Computed values

r2SCAN+rVV10 run on orthorhombic niobium oxytrifluoride (Cmcm) finished: formation energy = -3.30 eV per atom
optB86b-vdW run on rhombohedral TlSbO3 (R-3) finished: formation energy = -1.33 eV per atom
r2SCAN run on KIrO3 (Pm-3m) finished: formation energy = -1.06 eV per atom
r2SCAN+rVV10 run on monoclinic TaPt3 (P2_1/m) finished: formation energy = -0.77 eV per atom
r2SCAN run on MgZrH4 (P4/mmm) finished: formation energy = -0.41 eV per atom
r2SCAN run on hexagonal YNi5 (P6/mmm) finished: formation energy = -0.29 eV per atom; vs measured: formation enthalpy -0.3534 eV/atom (298 K, experimental value quoted from Pasturel et al.)
r2SCAN run on rhombohedral Na5CaO2 (R-3m) finished: formation energy = -1.21 eV per atom
r2SCAN run on ZrOS (P213) finished: formation energy = -2.80 eV per atom
r2SCAN run on orthorhombic PbSnS2 (Pmc2_1) finished: formation energy = -0.58 eV per atom
r2SCAN+rVV10 run on triclinic RbB2F7 (P1) finished: formation energy = -3.16 eV per atom
r2SCAN+rVV10 run on Li2TiP2 (I-42d) finished: formation energy = -0.72 eV per atom
r2SCAN run on UGa3 (Pm-3m) finished: formation energy = -0.40 eV per atom; vs measured: formation enthalpy -102 kJ/mol (Cu3Au type, 298 K, dynamic differential calorimetry)
r2SCAN+rVV10 run on monoclinic MoO3·H2O (Cm) finished: formation energy = -1.63 eV per atom; vs measured: H2MoO4 (phase not stated): formation enthalpy -250 kcal/mol (298 K)
r2SCAN run on aragonite-type neodymium orthoborate finished: formation energy = -3.29 eV per atom
r2SCAN run on rhombohedral Tl2Ba2Si2O7 (R-3m) finished: formation energy = -2.46 eV per atom
r2SCAN run on trigonal Ca3O2Te (P-3m1) finished: formation energy = -2.46 eV per atom